Calculated properties

PET-OMAD-S (machine-learned potential) run on Au6 Ta7 (R-3m, no. 166) finished: bulk modulus = 214 GPa
PET-MAD-S 1.6 (machine-learned potential) run on Ti4GeC2Se (P-6m2) finished: bulk modulus = 136 GPa
SevenNet-l3i5 (machine-learned potential) run on Au7 Mn1 (I4/mmm, no. 139) finished: bulk modulus = 126 GPa
HSE06 hybrid DFT run on Ag1 Ni3 Sb1 Sn2 (Cm, no. 8) finished: bulk modulus = 105 GPa
PET-OMat-S (machine-learned potential) run on Ni4In3Sn2Sb (P3m1) finished: bulk modulus = 85 GPa
MACE-MPA-0 (machine-learned potential) run on Sb1 Sc2 Te1 (R-3m, no. 166) finished: bulk modulus = 60 GPa
DFT (PBEsol) run on Nb8Rh (Fmmm) finished: bulk modulus = 198 GPa
PET-OMat-S (machine-learned potential) run on Fe3 In2 Ti1 (P4/mmm, no. 123) finished: bulk modulus = 76 GPa
SevenNet-0 (machine-learned potential) run on Br2 I4 Nb1 Rb2 (C2/m, no. 12) finished: bulk modulus = 8 GPa
r2SCAN meta-GGA run on Fe1 Lu4 Mg3 (P4/mmm, no. 123), same cell size and shape as Lu4FeZn3 finished: bulk modulus = 94 GPa
MACE-MPA-0 (machine-learned potential) run on Ir3GaGe2 (P6/mmm) finished: bulk modulus = 188 GPa
EAM (force field) run on Co7Ag (Fmm2) finished: bulk modulus = 170 GPa
DFT (PBEsol) run on Al1 Rh5 Zn4 (P4/mmm, no. 123) finished: bulk modulus = 203 GPa
rigid-ion Morse (force field) run on Ca2Ge3O8 (C2/m) finished: bulk modulus = 149 GPa
MACE-MPA-0 (machine-learned potential) run on Bi1 La1 Lu1 Sb1 (R3m, no. 160) finished: bulk modulus = 52 GPa
PET-OMat-S (machine-learned potential) run on Ni2 Ta1 W5 (P-4m2, no. 115) finished: bulk modulus = 263 GPa
r²SCAN+rVV10 run on beta-germanium monotelluride, external pressure of 2 GPa finished: bulk modulus = 64 GPa; vs expt.: GeTe (R3m) at ambient pressure: bulk modulus = 36.7 GPa (resonant ultrasound spectroscopy at room temperature)
WC run on L12 AgCu3 (Pm-3m, no. 221) finished: bulk modulus = 156 GPa
PET-MAD-S 1.6 (machine-learned potential) run on Pb1 S6 Sn1 Sr4 (C2/m, no. 12) finished: bulk modulus = 53 GPa
r2SCAN meta-GGA run on Hg1 Pb1 S2 (P3m1, no. 156) finished: bulk modulus = 49 GPa
HSE06 hybrid DFT run on Ga4 Mn1 Ru3 (P4/mmm, no. 123) (remark: doubtful) finished: bulk modulus = 162 GPa
DFT (PBEsol) run on Li2BaSnO4 (I-42m) finished: bulk modulus = 75 GPa
r²SCAN+D3(BJ) run on Ga6 S1 Se5 (P3m1, no. 156) finished: bulk modulus = 35 GPa
PET-OMat-S (machine-learned potential) run on Ruddlesden-Popper La2CoO4 (I4/mmm, no. 139) finished: bulk modulus = 97 GPa